Computed values

- VNbRb2O6 (space group C2/m): r²SCAN volume 17.2 Å³/atom
- AgPd5P (space group P4/mmm): r²SCAN volume 15.3 Å³/atom
- gallium vanadate (GaVO4) (space group I-4): r²SCAN volume 19.5 Å³/atom
- LiNa6P5O16 (space group Cc): r2SCAN+rVV10 volume 13.5 Å³/atom
- GaInS3 (space group Ama2): r2SCAN+rVV10 volume 23.4 Å³/atom
- hexagonal Laves phase Ir3Mg2Si: PBEsol volume 15.2 Å³/atom
- RhPb2 (space group I4/mcm): r2SCAN+rVV10 volume 21.9 Å³/atom [expt.: volume 21.64 Å³/atom (diffraction)]
- Tl2Cu2TiSe4 (space group P42/mcm): r²SCAN volume 24.6 Å³/atom
- Li2AgFeF6 (space group R3): r2SCANh volume 11.4 Å³/atom
- HgBa2P2 (space group Ibam): r²SCAN volume 31.2 Å³/atom
- Sn2Au7Cs4 (space group R-3m): r²SCAN volume 31.6 Å³/atom [expt.: volume 30.41 Å³/atom (diffraction)]
- IrRh2Sc3 (space group P-3m1): r²SCAN volume 16.6 Å³/atom
- BiPb2Ba6 (space group I4mm): r²SCAN volume 48.0 Å³/atom
- Nb3K4SbO12 (space group Cm): r²SCAN volume 12.7 Å³/atom
- LuMgRhPt (space group F-43m): PBEsol volume 16.9 Å³/atom
- AlPt7 (space group Fm-3m): r²SCAN volume 15.1 Å³/atom
- GaMoScC (space group P6_3mc): r²SCAN volume 14.5 Å³/atom
- GaB2F7 (space group P1): r2SCAN+rVV10 volume 13.2 Å³/atom
- Al3Au2CuHf3 (space group P-62m): r²SCAN volume 17.4 Å³/atom
- Ga21Cu8Ag9O36 (space group P-3m1): PBEsol volume 11.6 Å³/atom
- SrLi2K2P2 (space group R-3m): r2SCAN+rVV10 volume 24.7 Å³/atom
- RbZn2Sb2 (space group I4/mmm): r2SCAN+rVV10 volume 28.2 Å³/atom
- Th2LiN3 (space group Immm): r2SCAN+rVV10 volume 14.4 Å³/atom
- Ti2BS (space group P6_3/mmc): r²SCAN volume 13.3 Å³/atom
- NiCaGe (space group P4/nmm): r²SCAN volume 19.1 Å³/atom
- CaMg5Sb2As2 (space group P-3m1): r2SCAN+rVV10 volume 24.5 Å³/atom
- SnNiMg2 (space group Fm-3m): r2SCAN+rVV10 volume 17.7 Å³/atom
- Li7CaGe2 (space group R-3m): r²SCAN volume 17.9 Å³/atom
- Li2MgZn (space group Fm-3m): r²SCAN volume 16.6 Å³/atom
- Y2Ti3O9 (space group Cc): r²SCAN volume 12.0 Å³/atom
- NbTaNF7 (space group P2_1): r2SCAN+D4 volume 14.9 Å³/atom
- LaRuSiH (space group P4/nmm): r²SCAN volume 17.1 Å³/atom